Computed values

1. TiN (titanium nitride): r2SCAN density of states N(E) averaged over approximately EF ± 0.2 eV 0.409 states/eV per atom, ⟨vF⟩ 7.266 10⁵ m/s, direction-averaged Drude plasma frequency 7.860 eV, orientationally averaged ρλ figure of merit 6.015 10⁻¹⁶ Ω m²; vs experiment: plasma energy = 7 eV
2. CrB-type niobium monoboride, [010]–[001] shear strain: +1.12%: PBEsol density of states N(E) averaged over approximately EF ± 0.2 eV 0.236 states/eV per atom, ⟨vF⟩ 5.919 10⁵ m/s, direction-averaged Drude plasma frequency 4.884 eV, orientationally averaged ρλ figure of merit 13.84 10⁻¹⁶ Ω m², strain energy 0.871 meV/atom, shearing stress 2.230 GPa
3. YB2 (yttrium diboride) (space group #139), constrained to the YC2 lattice: PBE density of states N(E) averaged over approximately EF ± 0.2 eV 0.461 states/eV per atom, ⟨vF⟩ 6.003 10⁵ m/s
4. ordered Hf0.5Ti0.5C (space group #141): r2SCAN density of states N(E) averaged over approximately EF ± 0.2 eV 0.124 states/eV per atom, shear modulus (VRH average) 185.9 GPa, Hill-averaged Young's modulus 446.5 GPa, c11 508.0 GPa, c12 114.2 GPa, c13 120.6 GPa
5. NiZn3 (space group #123), constrained to the NiCu3 lattice: r2SCAN density of states N(E) averaged over approximately EF ± 0.2 eV 0.371 states/eV per atom, direction-averaged Drude plasma frequency 7.970 eV, ωp (basal plane) 7.576 eV, Drude plasma energy ħω_p along the c axis 8.705 eV, orientationally averaged ρλ figure of merit 7.318 10⁻¹⁶ Ω m², resistivity–mean free path product in the basal plane 8.011 10⁻¹⁶ Ω m²
6. BP (space group Fm-3m): GFN1-xTB (tight binding) density of states N(E) averaged over approximately EF ± 0.2 eV 0.385 states/eV per atom, ⟨vF⟩ 11.15 10⁵ m/s, energy difference ΔE with respect to the zincblende phase 957.6 meV/atom
7. body-centered cubic tantalum: r2SCAN density of states N(E) averaged over approximately EF ± 0.2 eV 1.251 states/eV per atom, ⟨vF⟩ 6.190 10⁵ m/s, direction-averaged Drude plasma frequency 8.844 eV, orientationally averaged ρλ figure of merit 4.331 10⁻¹⁶ Ω m²; vs experiment: plasma energy = 6.2 eV
8. hexagonal close-packed osmium: PBE density of states N(E) averaged over approximately EF ± 0.2 eV 0.606 states/eV per atom, ⟨vF⟩ 7.770 10⁵ m/s
9. NiCoSi2 (space group #123): PBEsol density of states N(E) averaged over approximately EF ± 0.2 eV 0.522 states/eV per atom, ⟨vF⟩ 3.976 10⁵ m/s, direction-averaged Drude plasma frequency 5.410 eV, ωp (basal plane) 5.555 eV, Drude plasma energy ħω_p along the c axis 5.109 eV, orientationally averaged ρλ figure of merit 8.903 10⁻¹⁶ Ω m²
10. Mo3Al (space group #221), constrained to the Mo3Ni lattice: r2SCAN density of states N(E) averaged over approximately EF ± 0.2 eV 0.678 states/eV per atom, ⟨vF⟩ 5.059 10⁵ m/s
11. HfNb3N4 (space group #187), constrained to the HfZr3N4 lattice: r2SCAN density of states N(E) averaged over approximately EF ± 0.2 eV 0.351 states/eV per atom
12. Be (beryllium) (space group #194): PBEsol (remark: doubtful) density of states N(E) averaged over approximately EF ± 0.2 eV 0.059 states/eV per atom
13. MgRu2 (space group #227), constrained to the MgCu2 lattice: PW91 density of states N(E) averaged over approximately EF ± 0.2 eV 1.531 states/eV per atom
14. TaW3 (space group #221): TPSS density of states N(E) averaged over approximately EF ± 0.2 eV 1.356 states/eV per atom, ⟨vF⟩ 3.690 10⁵ m/s
15. RbBi2 (space group Fd-3m): PBEsol (remark: doubtful) density of states N(E) averaged over approximately EF ± 0.2 eV 0.308 states/eV per atom
16. Hf2TiCN2 (space group #156): PW91 density of states N(E) averaged over approximately EF ± 0.2 eV 0.302 states/eV per atom
17. CsCl-type MgLa, +2% axial strain along [001] at fixed cross-section: AM05+SOC density of states N(E) averaged over approximately EF ± 0.2 eV 1.024 states/eV per atom, ⟨vF⟩ 3.535 10⁵ m/s
18. B20 PtAl (space group #198): PBEsol (remark: doubtful) density of states N(E) averaged over approximately EF ± 0.2 eV 0.166 states/eV per atom
19. NbRu2Al (space group P4/mmm): LDA density of states N(E) averaged over approximately EF ± 0.2 eV 0.315 states/eV per atom, ⟨vF⟩ 4.465 10⁵ m/s
20. CuIr (space group #187): WC density of states N(E) averaged over approximately EF ± 0.2 eV 1.172 states/eV per atom
21. body-centered cubic potassium, -2.4% equibiaxial strain in (110), other strain components zero: PBEsol density of states N(E) averaged over approximately EF ± 0.2 eV 0.723 states/eV per atom, ⟨vF⟩ 8.362 10⁵ m/s, direction-averaged Drude plasma frequency 4.300 eV, orientationally averaged ρλ figure of merit 21.15 10⁻¹⁶ Ω m², strain energy 2.212 meV/atom, direction-averaged in-plane stress σip (positive for tension) -0.229 GPa; vs experiment: unstrained K (Im-3m): plasma energy = 3.9 eV
22. CsCl-type ruthenium aluminide: RPBE density of states N(E) averaged over approximately EF ± 0.2 eV 0.830 states/eV per atom, ⟨vF⟩ 5.331 10⁵ m/s, shear modulus (VRH average) 105.0 GPa, Hill-averaged Young's modulus 266.6 GPa, c11 302.7 GPa, c12 138.3 GPa; vs experiment: shear modulus = 106 GPa (polycrystal, experimental column of Table 8), Young's modulus = 267 GPa
23. RuNi (space group #166): LDA density of states N(E) averaged over approximately EF ± 0.2 eV 1.280 states/eV per atom, ⟨vF⟩ 3.807 10⁵ m/s
24. body-centered cubic rubidium: r2SCAN density of states N(E) averaged over approximately EF ± 0.2 eV 0.820 states/eV per atom, ⟨vF⟩ 8.245 10⁵ m/s
25. WNbGeSi3 (space group P4mm): PBEsol density of states N(E) averaged over approximately EF ± 0.2 eV 0.243 states/eV per atom, shear modulus (VRH average) 159.7 GPa, Hill-averaged Young's modulus 377.6 GPa, c11 327.1 GPa, c12 146.3 GPa, c13 100.2 GPa
26. OsSe2 (osmium diselenide) (space group #136): optB88-vdW density of states N(E) averaged over approximately EF ± 0.2 eV 0.380 states/eV per atom
27. L12 Ni3Sn: LDA+SOC (remark: doubtful: the average over energy may be far from the value at the Fermi level itself, and can even change the other way) density of states N(E) averaged over approximately EF ± 0.2 eV 0.687 states/eV per atom
28. hexagonal magnesium diboride, ε_[0001] = +0.8%, uniaxial: PBE density of states N(E) averaged over approximately EF ± 0.2 eV 0.235 states/eV per atom, ⟨vF⟩ 8.321 10⁵ m/s, direction-averaged Drude plasma frequency 7.004 eV, ωp (basal plane) 7.196 eV, Drude plasma energy ħω_p along the c axis 6.602 eV, orientationally averaged ρλ figure of merit 9.142 10⁻¹⁶ Ω m²; vs experiment: MgB2 (P6/mmm): plasma energy = 6.3 eV (roughly, along c, from the spectral weight below 1.7 eV, at room temperature, by ellipsometry and reflectivity, on a single crystal); unstrained MgB2 (P6/mmm): plasma energy = 6.3 eV (in the basal plane, 295 K, ellipsometry and reflectivity)
29. cubic Laves phase CaPd2: LAK density of states N(E) averaged over approximately EF ± 0.2 eV 0.484 states/eV per atom
30. KSnP (space group #194), constrained to the KZnP lattice: rSCAN density of states N(E) averaged over approximately EF ± 0.2 eV 0.562 states/eV per atom
31. alpha-calcium: PBEsol density of states N(E) averaged over approximately EF ± 0.2 eV 1.291 states/eV per atom, ⟨vF⟩ 3.660 10⁵ m/s, direction-averaged Drude plasma frequency 4.109 eV, orientationally averaged ρλ figure of merit 11.81 10⁻¹⁶ Ω m²
32. C54 NbSi2 (space group Fddd): PBE density of states N(E) averaged over approximately EF ± 0.2 eV 0.331 states/eV per atom